WC gives D019 Fe3Ga (P6_3/mmc, No. 194) (collinear up-up-down state) a magnetic moment per atom of 0.28 Bohr magnetons per atom.

HSE06 predicts that orthorhombic VBr2Cl (Ama2, No. 40) (in the TiBr2Cl lattice) has a magnetic moment per atom of 0.50 Bohr magnetons per atom.

PBEsol gives orthorhombic Sr2Co3O3S2 (Pbam, No. 55) (remark: not the ground state) a magnetic moment per atom of 0.59 Bohr magnetons per atom.

PBEsol predicts that monoclinic Pd6MnNiS8 (P2/m, No. 10) (uniaxially strained by -0.5% along [100]) has a magnetic moment per atom of 0.22 Bohr magnetons per atom.

PBEsol predicts that rhombohedral NiTiO3 (R32, No. 155) (ordering with R32 symmetry, 12% of pairs unlike) has a magnetic moment per atom of 0.35 Bohr magnetons per atom. When NiTiO3 (R-3) is measured, the saturation moment per atom is 0.446 μB (in a saturating field, 1.5 K, pulsed-field magnetisation).

HSEsol gives NbCoSi (F-43m) (on the lattice of MoCoSi) a magnetic moment per atom of 0.00 Bohr magnetons per atom.

AM05 gives hexagonal MgFe6As4 (P-6m2, No. 187) a magnetic moment per atom of 0.28 Bohr magnetons per atom.

PBEsol+SOC gives MgMnCl6 (P312) a magnetic moment per atom of 0.37 Bohr magnetons per atom.

LDA gives monoclinic Mg2Mn2S3Se (C2/m, No. 12) a magnetic moment per atom of 0.00 Bohr magnetons per atom.

r²SCAN gives tetragonal Ni4Ag3 (I4/mmm, No. 139) a magnetic moment per atom of 0.36 Bohr magnetons per atom.

SOGGA11 predicts that tetragonal LaCrCl2F4 (I4/mmm, No. 139) (+2% (001) biaxial strain) has a magnetic moment per atom of 0.38 Bohr magnetons per atom.

SCAN+rVV10 gives hexagonal Mn6Ge2P (P-62m, No. 189) (in the ferromagnetic phase) (remark: doubtful: it relaxed to a cell whose proportions differ from the given one's by over 8%) a magnetic moment per atom of 1.95 Bohr magnetons per atom.

HSEsol predicts that monoclinic CaCoS2O8 (C2/m, No. 12) (spin spiral, turn angle 120°) has a magnetic moment per atom of 0.00 Bohr magnetons per atom.

HSE06 predicts that monoclinic MgV2P2O10 (C2/m, No. 12) (uniaxially strained by +1% along [010]) has a magnetic moment per atom of 0.13 Bohr magnetons per atom.

HSE06 gives MnAl (Pm-3m) a magnetic moment per atom of 1.84 Bohr magnetons per atom.

PBEsol+SOC predicts that hexagonal V3Se4Te2 (P-6m2, No. 187) has a magnetic moment per atom of 0.29 Bohr magnetons per atom.

r²SCAN gives CrCu3 (Pm-3m) (remark: not the ground state) a magnetic moment per atom of 1.09 Bohr magnetons per atom.

PBEsol gives orthorhombic BaCo2Si (Pmmn, No. 59) a magnetic moment per atom of 0.42 Bohr magnetons per atom.

r²SCAN predicts that tetragonal Co2Ag2Ni (I4mm, No. 107) (remark: doubtful: it relaxed to a cell whose proportions differ from the given one's by over 8%) has a magnetic moment per atom of 0.89 Bohr magnetons per atom.

HSE06 gives CoTi2Se4 (C2/m) a magnetic moment per atom of 0.17 Bohr magnetons per atom.

PBEsol predicts that tetragonal Cr4MgGa (P4/nmm, No. 129) (in the Cr4AlGa lattice) (remark: doubtful) has a magnetic moment per atom of 0.01 Bohr magnetons per atom.

PBEsol predicts that Ti3Cu4 (I4/mmm) (-0.8% uniaxial strain along [001]) has a magnetic moment per atom of 0.05 Bohr magnetons per atom.

PBEsol predicts that cubic Co7Pt (Fm-3m, No. 225) (+2% (001) biaxial strain) has a magnetic moment per atom of 1.49 Bohr magnetons per atom.

optPBE-vdW gives Mn2Co3In (Cmmm) a magnetic moment per atom of 1.36 Bohr magnetons per atom.

r2SCAN+SOC gives monoclinic FePd2Ni (P2/m, No. 10) (P = 8 GPa) a magnetic moment per atom of 1.13 Bohr magnetons per atom.

PBEsol gives PdNi3 (I4/mmm) a magnetic moment per atom of 0.60 Bohr magnetons per atom. Experiment gives Ni0.75Pd0.25 (alloy, Fm-3m) a saturation moment per atom of 0.59 μB.

rVV10+SOC predicts that rhombohedral CsOsBr6 (R-3m, No. 166) (P = 1 GPa) has a magnetic moment per atom of 0.34 Bohr magnetons per atom.

HSE06 gives monoclinic Ni2AgCu5 (C2/m, No. 12) (+2% (010) biaxial strain) a magnetic moment per atom of 0.19 Bohr magnetons per atom.

PBEsol gives tetragonal VFe2Ni3 (P4/mmm, No. 123) a magnetic moment per atom of 1.03 Bohr magnetons per atom.

rev-vdW-DF2 predicts that monoclinic V2CrTe6 (C2/m, No. 12) (remark: doubtful) has a magnetic moment per atom of 0.12 Bohr magnetons per atom.

LAK predicts that orthorhombic Li2RuO3 (Immm, No. 71) has a magnetic moment per atom of 0.33 Bohr magnetons per atom.

HSE06 predicts that RbMnVF6 (P312) (on the lattice of KMnVF6) has a magnetic moment per atom of 0.78 Bohr magnetons per atom.